Simulation summary

At the revPBE level, TaO₂Br (P4/mmm) (remark: doubtful) shows an electron band mass of 0.41 m_0.

At the revTPSS level, IrCoSi₂ (P2₁) ((001) plane strained biaxially by -0.5%) shows a computed band gap Eg of 0.00 eV.

At the PBEsol+SOC level, PbGe (P63/mmc) (at 4.5 GPa) shows a N(EF) of 0.522 states/eV per atom.

According to PET-MAD-S 1.6+D3(BJ) (machine-learned potential), Hg2SeS (P-4m2) has a volume of 27.5 Å3/atom.

According to PBEsol, SrAl2SnO6 (P4/mmm) has a volume of 10.3 Å3/atom.

According to rev-vdW-DF2, TaNbW₂ (F4̄3m) has a C44 of 65.65 GPa, a νH of 0.357, a longitudinal acoustic velocity (polycrystalline average) of 4.706 km/s, an aggregate shear-wave velocity VS of 2.219 km/s and a θD from the mean sound velocity of 290.8 K.

At the MACE-MPA-0 (machine-learned potential) level, Sr₂HfZrO₆ (I4/m) shows a volume of 14.2 Å3/atom.

According to LDA, GeSi₅N₈ (Pm) ((010) plane strained biaxially by -1.6%) has a unit-cell edge length a of 7.517 angstrom, a lattice parameter b of 2.947 angstrom, a unit-cell edge length c of 7.540 angstrom, a ρ of 3.724 g cm⁻³, an average nearest-neighbor distance of 1.717 angstrom and a shortest N–neighbor distance in the first coordination shell of 1.698 angstrom.

At the r²SCAN+rVV10 level, Ti₄Hf₂CN (P3̄m1) (same cell size and shape as Ti₄V₂CN) shows a density of states within about 0.2 eV of the Fermi energy of 0.630 states/eV per atom.

At the HSE06@PBE level, CsLiZnF₄ (P4/mmm) (pressurized to 8 GPa) shows a computed band gap Eg of 6.44 eV.

According to r²SCAN, MgCr₂O₄ (I4₁/amd) ((001) plane strained biaxially by +2%) has a volume of 10.5 Å3/atom. Measurements on unstrained MgCr2O4 (I41/amd) find a volume of 10.31 Å³/atom (diffraction).

At the PBE level, 4H-SiC (P6₃mc) ((0001) plane strained biaxially by -1.6%) (remark: without LO-TO splitting) shows a maximum zone-center phonon frequency (no LO-TO splitting) of 911 cm^-1. Experiment gives unstrained SiC (3-layer polytype, F-43m) a highest zone-centre phonon of 795 cm⁻¹ (Raman).